Calculated properties

AlAs in Imm2, No. 44, point defect Sn_Al, (110)-oriented, in-plane biaxial strain of -1.5%, 1 of 16 sites doped / PBEsol (remark: doubtful) / net spin magnetic moment per cell: 0.401 μB / largest atomic spin magnetic moment: 0.045 μB
Sc2O2Se in I4/mmm, No. 139 / PBE / a: 3.629 Å / c: 11.40 Å
CaMgGe in F-43m, No. 216 / PBE / hole effective mass (harmonic mean over directions): 1.023 m_e / G_VRH: 28.37 GPa / polycrystalline Young's modulus (Hill): 69.19 GPa / elastic stiffness constant C11: 92.33 GPa / elastic stiffness constant C12: 15.46 GPa
Sr3TiMoO8 in R3m, No. 160 / PBEsol / E_f: -2.81 eV/atom
alpha-CsHF2 (100) surface in I4/mcm, No. 140, t_film = 12.2 Å / HSE06@PBE / valence band maximum below the vacuum level: 9.32 eV
BiSb3Se4Te2 in Pm, sheet, 2 layers / PBE+D3(BJ) / CBM effective mass: 0.10 m_e
NiCdSn2 (10-10) surface in P-3m1, No. 164, t_film = 11.0 Å / vdW-DF2 / DOS near EF (about ±0.2 eV): 0.598 states/eV per atom
zinc blende ZnS (110) surface in F-43m, No. 216, t_film = 9.5 Å / HSE06@PBE / valence band maximum below the vacuum level: 6.85 eV; vs experiment: ionisation energy = 7.5 eV ((110) face, photoemission)
MgBe2As2 in P-3m1, (11-20) surface, 15.1 Å film / PBEsol / electron affinity χ: 3.85 eV
Zn4SSeTe2 in Cm, No. 8 / SevenNet-l3i5 (machine-learned potential) / G_VRH: 20.24 GPa / polycrystalline Young's modulus (Hill): 53.89 GPa
Ga2Al2As3P in Fmm2, No. 42 / PET-OMat-S (machine-learned potential) / G_VRH: 41.21 GPa / polycrystalline Young's modulus (Hill): 102.6 GPa / mixing enthalpy with respect to P-4m2 GaAlAs2 and P-4m2 GaAlP2: 3.588 meV/atom / Poisson's ratio (Hill): 0.245 / empirically predicted hardness HV: 6.222 GPa / polycrystalline longitudinal sound velocity: 5.476 km s⁻¹
Hf4CN3 in C2/m, No. 12, point defect Zr_Hf (next to 1 C and 5 N), with 12.5% zirconium / vdW-DF-C09 / DOS near EF (about ±0.4 eV): 0.268 states/eV per atom
ZrTi2N3 (010) surface in Immm, No. 71, t_film = 6.5 Å / PBEsol / E_surf: 1.47 J m⁻²
TiMo2ReS8 in Pmm2, N substituting for S (next to 2 Mo and 1 Ti), 1 in 16 / PBE+D3(BJ) / DOS near EF (about ±0.4 eV): 0.454 states/eV per atom
tetragonal perovskite SrSnO3 / PW91 (remark: doubtful) / hole effective mass (harmonic mean over directions): 2.026 m_e
Fe2Mn in P-3m1, (0001) surface, 6.0 Å film / RPBE (remark: not the ground state; doubtful) / net magnetic moment μ: 0.61 μ_B/atom
beta-V2O5 in P21/m, No. 11, free-standing 2D crystal, 1L / r2SCAN / CBM effective mass: 0.74 m_e
Pb6SnGeI16, free-standing 2D crystal / r²SCAN+D3(BJ) (remark: doubtful: it includes the strain energy of another functional's geometry) / E_f: -0.85 eV/atom
MoSSe, sheet / PBEsol / a: 3.203 Å / avg. NN distance rNN: 2.435 Å / vertical distance between the top and bottom atoms: 3.225 Å / average distance d_avg from Mo to the 6 nearest atoms: 2.454 Å
PtSeTe in P3m1, No. 156 / PET-MAD-S 1.6 (machine-learned potential) (remark: doubtful: it relaxed to a cell whose proportions differ from the given one's by over 8%) / E_f: -0.45 eV/atom
ScVGe4 in F222, No. 22 / MACE-MPA-0 (machine-learned potential) / bulk modulus K: 119 GPa
ilmenite-type ZnGeO3 in R-3, No. 148, neutral point defect V_Ge, vs. pure elements, 40 atoms/cell / PET-OMat-S (machine-learned potential) / E_f: 9.70 eV
MoN in P63/mmc, No. 194, point defect Sb_Mo (site 2 of 2), 1 of 16 replaced / LDA / DOS near EF (about ±0.4 eV): 0.412 states/eV per atom
Ge5Si (010) surface in Imm2, No. 44, hydrogen-terminated film, 12.1 Å thick / LDA / valence band maximum below the vacuum level: 4.32 eV